Calculated properties

| Compound | Symmetry | System | Theory | Remark | Result | measured |
|---|---|---|---|---|---|---|
| hafnium zirconium nitride Hf4ZrN6 | Cmcm | neutral nitrogen vacancy, nitrogen-rich environment | DFT-r2SCAN | - | defect formation enthalpy ΔH_f 3.48 eV | - |
| copper zinc gallium sulfide CuZnGaS3 | I-42d | - | DFT-HSE06 | - | calculated energy band gap 2.31 eV | - |
| manganese germanide Mn2Ge | P6_3/mmc | - | DFT-r2SCAN | - | volume 14.8 Å3/atom | - |
| Ti-Cu-Bi compound Ti5CuBi3 | P6_3/mcm | (21-30)-oriented surface | r2SCAN+rVV10 | - | surface energy 1.42 J/m² | - |
| Ac5GeTe4 | I4/m | - | r2SCAN+rVV10 | - | crystallographic density D_x 7.75 g/cc; energy relative to the most stable decomposition products 8 meV/atom; cohesive energy E_c 5.00 eV atom⁻¹; DOS at E_F 0.48 per eV per atom | - |
| lanthanum bismuth indium oxide La24BiIn7O48 | Cm | - | HSEsol | - | volume 16.0 Å3/atom | - |
| anti-bixbyite Mg3N2 | - | - | DFT-r2SCAN | - | electron density-of-states effective mass 0.22 m_0; hole density-of-states effective mass 15.64 m_0; minimum energy separation to the next conduction band for states near the CBM 1.06 eV; minimum directional electron effective mass 0.22 m_0; m*_e along the heaviest axis 0.22 m_0; energy separation between the CBM and the opposite-spin conduction band edge 0.00 eV | - |
| monoclinic CaGa2O4 | - | copper at the gallium position | r2SCAN, against HSE06's band edges | - | donor ionization energy 3.87 eV; acceptor level above the VBM 2.34 eV; depth of the defect's deepest level from the nearer band edge 2.34 eV | - |
| Rh-Sn compound Rh4Sn5 | P-4c2 | - | r2SCAN+rVV10 | - | net magnetic moment μ 0.00 μ_B/atom | - |
| thulium zinc nitride Tm3ZnN | Pnma | (1 0 0)-oriented surface | DFT-r2SCAN | - | vacuum work function 2.63 eV | - |
| beryllium carbide Be2C | Fm-3m | - | r2SCAN+rVV10 | - | volume 6.7 Å3/atom | volume 6.77 Å³/atom (diffraction) |
| silver mercury selenide Ag2HgSe2 | P2_1/c | - | r2SCAN, harmonic | - | lowest Γ-point optical phonon frequency (r2SCAN, negative if imaginary) 21 1/cm; r2SCAN wavenumber of the highest optical mode at Γ excluding the non-analytical term 223 1/cm; lowest wavenumber of the cell-doubling phonons calculated with r2SCAN (negative if imaginary) 14 1/cm; most negative vibrational frequency with the r2SCAN meta-GGA (0 if all frequencies are real) 0 1/cm; phonon cutoff frequency from r2SCAN 229 1/cm; average phonon frequency (r2SCAN) 95 1/cm | - |
| CdGeO3 ilmenite | - | - | DFT-HSE06 | - | net magnetic moment μ 0.00 μ_B/atom | - |
| Pb24Ti7GeO40 | P1 | - | r2SCANh | - | calculated energy band gap 3.61 eV | - |
| Ir2SbO6 | C2/m | (0 0 1)-oriented surface | r2SCAN+rVV10 | - | E_vac − E_VBM 4.82 eV | - |
| CuIn2AsS2 | I-4m2 | interstitial hydrogen atom | a hydrogen-like model (on r2SCAN's band mass) | a hydrogen-like estimate | donor ionization energy 0.01 eV; depth of the defect's deepest level from the nearer band edge 0.01 eV | - |
| terbium iron boride TbFe4B | P6/mmm | - | DFT-r2SCAN | - | shear modulus 88 GPa; elastic modulus (E) 222 GPa | - |
| scandium aluminum nitride Sc6Al2N | Fm-3m | - | DFT-r2SCAN | - | degree of elongation of the equilibrium particle shape 1; ECS flatness 1; weighted surface energy γ̄ (Wulff shape) 1.317 J/m²; formation energy of a 5 nm nanoparticle -0.539 eV atom⁻¹; sphericity (Wulff construction) 0.92 | - |
| pyrochlore Lu2Sn2O7 | - | - | r2SCAN, quasi-harmonic to first order | - | direction-averaged linear expansion coefficient α_L(300 K) computed with the r2SCAN functional 9.2 ×10⁻⁶ K⁻¹; average linear thermal expansion coefficient from 300 to 1000 K calculated with r2SCAN 10.3 ×10⁻⁶ K⁻¹; r2SCAN Grüneisen parameter γ at 300 K 2.00; (∂P/∂T)_V at 300 K (r2SCAN) 5.16 MPa/K | linear thermal expansion coefficient 8.97 10⁻⁶/K (powder, 298 to 1273 K, high-temperature X-ray diffraction) |
| Gd3Mg3In2Pb | P-62m | (11-21) surface | DFT-r2SCAN | on the MgPb side of (11−21), next to Gd and Mg | E_ads(dissociated H2O, adjacent fragments, r2SCAN) -2.95 eV | - |
| Zn2FeAlTi2(PO4)6 | R3 | - | r2SCAN+U | - | ΔE_f -2.60 eV atom⁻¹ | - |
| Sr2HgIn3 | Cm | - | DFT-r2SCAN | - | volume 29.3 Å3/atom | - |
| CaZn7Te8O32 | C2 | (1 0 0)-oriented surface | DFT-r2SCAN | - | surface energy 1.56 J/m² | - |
| thallium lanthanum silver telluride Tl2LaAg2Te4 | C2/m | - | r2SCAN+rVV10 | - | shear modulus 13 GPa; elastic modulus (E) 35 GPa | - |
| thorium aluminum carbide ThAl4C4 | I4/m | (1 2 0)-oriented surface | DFT-r2SCAN | - | surface energy 1.64 J/m² | - |
| Mg16Ti7SiO32 | C2 | - | r2SCANh | - | calculated energy band gap 4.92 eV | - |
| scandium copper silicide Sc2Cu2Si3 | Cmcm | - | DFT-r2SCAN | - | ΔE_f -0.63 eV atom⁻¹ | - |
| In2TeSe | P-3m1 | - | r2SCAN+rVV10 | - | bulk modulus B 26 GPa | - |
| Zr4BN | Imma | (101) surface | the study of a molecule's splitting in DFT (r2SCAN, on a path from the gas that only a learned potential relaxed) | on (101) | H2 dissociation barrier starting from the gas-phase molecule at the r2SCAN level 0 eV | - |
| L21 Co2MnSb | - | (3 3 1)-oriented surface | DFT-r2SCAN | - | vacuum work function 4.23 eV | - |
| γ-TiAl | P4/mmm | - | r2SCAN+rVV10 | - | crystallographic density D_x 3.89 g/cc; cohesive energy E_c 4.77 eV atom⁻¹; DOS at E_F 0.763 per eV per atom | TiAl (L1_0, P4/mmm): cohesive energy 4.51 eV per atom; TiAl (γ, P4/mmm): density 3.83 g/cm³ |
| potassium dysprosium sulfide KDyS2 | R-3m | - | DFT-HSE06 | 4f levels left out | calculated minimum direct band gap 3.97 eV; calculated E_g (with SOC) 3.15 eV | - |